- BaSrPb (F-43m): MS-PBEl energy of formation -0.55 eV/atom
- Mg2CdZn3Te6 (P3m1): SCAN+rVV10 energy of formation -0.60 eV/atom
- monoclinic Ti₅Al₂ (C2/m), at 6 GPa: EAM (force field) (remark: doubtful: it relaxed to a cell whose proportions differ from the given one's by over 8%) lowest optical phonon at the zone centre (negative if imaginary) 153.2 cm⁻¹
- MoAu3Zn2 (P4/mmm): PET-OMat-S (machine-learned potential) volume 16.3 Å³/atom
- trigonal Ti₂N (P-3m1): r²SCAN+SOC density of states within about 0.2 eV of the Fermi level 0.963 states/eV per atom, mean Fermi velocity 2.257 10⁵ m/s
- tetragonal AgCuIn₂Te₄ (I-42m), +2% equibiaxial strain in (001): r2SCAN lattice constant a 6.498 Å, lattice constant c 12.33 Å, density 5.814 g/cm³, mean distance to the nearest neighbour 2.679 Å, shortest distance from Cu to its first shell of neighbours 2.587 Å, longest distance from Cu to its first shell of neighbours 2.587 Å
- monoclinic CaO₂ (C2/c), uniaxial strain ∥ [010]: +2%: r2SCAN (remark: without LO-TO splitting) top optical phonon 891 cm-1
- tetragonal Al₃P₂Sb (I-4m2), -2% equibiaxial strain in (001): HSE06 calculated band gap 1.31 eV
- orthorhombic SrTa₂O₆ (Pbam): HSE06 calculated band gap 4.67 eV; vs lab value: SrTa2O6 (Pnma): band gap = 4.4 eV (powder, diffuse-reflection absorption spectroscopy)
- trigonal GaSc₂Al₃N₆ (P3m1): AM05 calculated band gap 0.52 eV
- monoclinic CdAlSiN₃ (P2₁), +3% equibiaxial strain in (100), other strain components zero: PBEsol calculated band gap 1.82 eV
- cubic WCu₃ (Pm-3m), in the unit cell of WRu₃: HSE03 lowest optical phonon at the zone centre (negative if imaginary) 115.2 cm⁻¹